{"compound": "Ca3Al2O6", "space_group": "I4/mmm, #139", "method": "HSE06", "calculated E_g (direct) [eV]": 4.40}
{"compound": "TaWO5", "space_group": "C2/c, #15", "method": "r2SCAN+U", "shear modulus [GPa]": 106, "modulus of elasticity [GPa]": 275}
{"compound": "SrSn2Bi2", "space_group": "R-3m", "method": "HSE06, intrinsic part, bands filled at 300 K", "spin Hall conductivity (HSE06) [ħ/e S/cm]": 128, "HSE06 intrinsic SHC for a spin current polarized along its flow direction [ħ/e S/cm]": 76}
{"compound": "Ba3C6F5(0001) surface", "space_group": "P3m1, #156", "method": "r2SCAN", "specific surface energy [J m⁻²]": 0.35}
{"compound": "HfTeS", "space_group": "P2/m, #10", "method": "r2SCAN+rVV10", "formation energy [eV/atom]": -1.39}
{"compound": "Mn2Al2HfON4", "space_group": "R3m, #160", "method": "r2SCAN", "highest magnetic moment on any atom [μB]": 3.86, "magnetization [T]": 0.00, "energetic preference for ferromagnetism over the lowest-lying alternative ordering [meV per magnetic atom]": -281}
{"compound": "TiV2O6", "space_group": "Pmn2_1, #31", "method": "r2SCAN+U", "energetic preference for ferromagnetism over the lowest-lying alternative ordering [meV per magnetic atom]": 7}
{"compound": "Ta2As", "space_group": "Pnnm", "method": "r2SCAN+rVV10", "K_0 [GPa]": 214}
{"compound": "TiRh2Pt5BeSi", "space_group": "I4mm", "method": "r2SCAN", "mass per unit volume [g cm⁻³]": 14.56, "formation energy with respect to competing phases [meV atom⁻¹]": 73, "cohesive energy [eV/atom]": 5.95, "density of states at the Fermi level [per eV per atom]": 0.45}
{"compound": "Sn2B3N3F4", "space_group": "P1, #1", "method": "HSE06", "ε(0)": 10.7}
{"compound": "cubic pyrochlore Y2Ge2O7", "method": "HSE06", "calculated E_gap [eV]": 5.19}
{"compound": "MgB4", "space_group": "Pnma, #62", "method": "HSE06", "calculated E_gap [eV]": 0.69}
{"compound": "Si2Te3", "space_group": "P-3", "system": "(0001) surface", "method": "r2SCAN", "ionization potential [eV]": 5.39}
{"compound": "Li6CuH8", "space_group": "Fm-3m, #225", "method": "r2SCAN", "formation energy [eV/atom]": -0.30}
{"compound": "LaRu3B2", "space_group": "P6/mmm", "method": "r2SCAN", "average volume per atom [Å3/atom]": 13.6, "lab value": "volume 13.63 Å³/atom (diffraction)"}
{"compound": "Ag2Cd2Ga2Te3Se3", "space_group": "C2", "system": "gap: G0W0, wavelength: 248, period: 100, width: 30, height: 150", "method": "r2SCAN with the gap of G0W0@r2SCAN, with independent particles", "refractive index n of the film at 248 nm": 2.80, "imaginary refractive index k of the film at 248 nm": 1.57}